First-principles data

* α-Mg3Bi2 [P-3m1]: r2SCAN meta-GGA G 17 GPa, tensile modulus 45 GPa [lab value: shear modulus 13.4 GPa (resonant ultrasound spectroscopy), Young's modulus 36 GPa (by resonant ultrasound spectroscopy)]